{"compound": "cubic pyrochlore silver antimonate", "method": "MS2", "calculated band-gap energy [eV]": 0.52, "observed": "band gap = 2.3 eV (powder, spectroscopic ellipsometry)"}